With r2SCAN, we obtain for C1 N4 Ti2 (space group P-3m1, no. 164) a mass per unit volume of 3.692 g/cm³, an average nearest-neighbour interatomic distance of 1.646 angstrom, a lattice parameter a of 3.303 angstrom, a lattice constant c of 7.796 angstrom and a mean bond length between the Ti site and its 4 nearest neighbours of 1.986 angstrom.
With r2SCAN, we obtain for Ge3 Sn1 (space group P3m1, no. 156) (remark: doubtful; metallic, and in good metals electrons carry most of the heat; the lattice part leaves out scattering by electrons, so may be too high) an average κL at 300 K of 7.365 W m-1 K-1 and a κph(300 K) perpendicular to the c axis of 9.160 W m-1 K-1.
With HSE12s, we obtain for Cs3 H4 K1 O4 (space group P1, no. 1) a calculated Eg of 5.54 eV.
Calculations on Ag4 I5 Li1 (space group R-3m, no. 166) with PBEsol yield a volume of 26.7 Å3/atom.
Calculations on B2 P1 Sb1 (space group R3m, no. 160) (+2% [11-20] uniaxial strain, lateral dimensions fixed) with PBEsol (remark: doubtful: differences from other cells or methods may come from unequal k-meshes, smearings or other settings) yield a lowest Γ-point phonon frequency excluding acoustic modes (imaginary reported as negative) of 82.26 cm^-1.
Calculations on O4 Ru1 V1 (space group Cmmm, no. 65) with AM05 yield a volume of 9.9 Å3/atom.
With r2SCAN, we obtain for C1 Ti1 V2 (space group Cmcm, no. 63) a mass per unit volume of 5.865 g/cm³, an average nearest-neighbour interatomic distance of 2.217 angstrom, a lattice parameter a of 3.067 angstrom, a unit cell dimension b of 8.723 angstrom, a lattice constant c of 6.848 angstrom and a mean bond length between the Ti site and its 15 nearest neighbours of 2.734 angstrom.
Calculations on Hf2 S1 Se1 Sn2 (space group P4mm, no. 99) with N12 yield a ΔEf of -0.70 eV/atom.
Calculations on β-PbO (space group Pbcm) with LDA yield a volume of 18.2 Å3/atom. When it is measured, the volume is 19.22 Å³/atom (diffraction).
Calculations on Ge1 Hf1 O8 Pb2 (space group Pmmm, no. 47) with r2SCAN yield a mass per unit volume of 8.770 g/cm³, an average nearest-neighbour interatomic distance of 2.023 angstrom, a lattice parameter a of 3.213 angstrom, a unit cell dimension b of 6.807 angstrom, a lattice constant c of 6.870 angstrom and a mean bond length between the Pb site and its 6 nearest neighbours of 2.159 angstrom.
With optB88-vdW, we obtain for Ruddlesden-Popper K3Zn2F7 a volume of 14.8 Å3/atom. In the lab, it shows a volume of 14.60 Å³/atom (diffraction).
With r2SCAN, we obtain for Ag2PdSn (space group P4/mmm) a mass per unit volume of 10.32 g/cm³, an average nearest-neighbour interatomic distance of 2.837 angstrom, a Pd–neighbour distance averaged over the 12 closest atoms of 2.932 angstrom and an Ag–neighbour distance averaged over the 12 closest atoms of 2.932 angstrom.
With PBEsol, we obtain for HfSn2PtS8 (space group C2/m) (remark: doubtful) a me* of 0.39 m0.
With PBEsol, we obtain for Li2 S4 Sn1 Zn1 (space group I-42m, no. 121) a static dielectric constant of 8.2.
Calculations on K2 Li2 O4 Th1 (space group C2/m, no. 12) with HSE06 yield a bulk elastic modulus of 52 GPa.
With PBEsol, we obtain for F6 Ni1 Sr1 (space group R-3, no. 148) (remark: without LO-TO splitting) a top zone-centre optical mode of 636 cm^-1.